Simulation summary

| Formula | Symmetry | System | experiment | Method | Remark | Result |
|---|---|---|---|---|---|---|
| rhombohedral La-Pd compound La3Pd4 | R-3 | neutral O at an interstitial site (O_i), simulation box of 28 atoms | - | DFT (PBEsol) | - | electronic density of states near the Fermi level (within about 0.4 eV) 0.538 states/eV per atom |
| Ge | I4/mmm | - | Ge (Fd-3m): volume = 22.64 Å³/atom (298 K, diffraction) | PET-MAD-S 1.6 (machine-learned potential) | doubtful: it relaxed to a cell whose proportions differ from the given one's by over 8% | average volume per atom 19 Å^3/atom |
| trigonal lead aluminum zirconium oxide (PbAl2ZrO6) | P-3m1 | (10-10) facet, slab thickness = 9.0 Å | - | HSEsol | - | theoretical min. direct gap 3.612 eV |
| S4Se2Sn2Ta | - | Te-for-S substitution (Te_S) (next to 3 Sn) in a sheet, 1 out of 12 | - | DFT (r2SCAN) | - | substitution energy 0.7 eV |
| CoNiAs | Pnma | (010) surface, 3.5 Å film | - | MACE-MPA-0 (machine-learned potential) | - | surface energy γ 1.4 J/m² |
| orthorhombic La-Zn compound LaZn4 | Cmcm | (100) facet, slab thickness = 6.2 Å | - | hybrid DFT (HSE06) | - | work function Φ 3.7 eV |
| rhombohedral chromium tin selenide (CrSn4Se8) | R-3m | neutral B at an interstitial site (B_i), 26-atom supercell, referenced to the pure elements | - | DFT (PBEsol) | - | defect formation energy 1.1 eV |
| hexagonal titanium gallium arsenide (Ti10Ga3As3) | P-62m | Nb-for-Ti substitution (Nb_Ti) (next to 2 As, 3 Ga and 10 Ti), 1 out of 20 | - | HSE12 | - | electronic density of states near the Fermi level (within about 0.4 eV) 0.392 states/eV per atom |
| hexagonal Fe-Co compound FeCo5 | P-62m | Ru-for-Fe substitution (Ru_Fe), 1 out of 6 | - | vdW-DF-cx | - | electronic density of states near the Fermi level (within about 0.4 eV) 1.297 states/eV per atom; spin polarization around the Fermi energy -33.38 %; maximum site-projected spin moment 2.498 μ_B |
| Nb2Ir2In | P4/mbm | - | - | PET-OMAD-S (machine-learned potential) | - | enthalpy of formation -0.4 eV per atom |
| Rb3LaCl6 | R-3 | neutral La-on-Rb antisite (site 2 of 2), 30-atom cell | - | DFT (PBEsol) | doubtful | theoretical largest gap near EF 4.768 eV |
| wolframite-type GaO4Ta | - | Ag-for-Ga substitution (Ag_Ga), 1 out of 4 | - | DFT (PBEsol) | - | total spin moment per cell 1.967 μ_B; maximum site-projected spin moment 0.746 μ_B |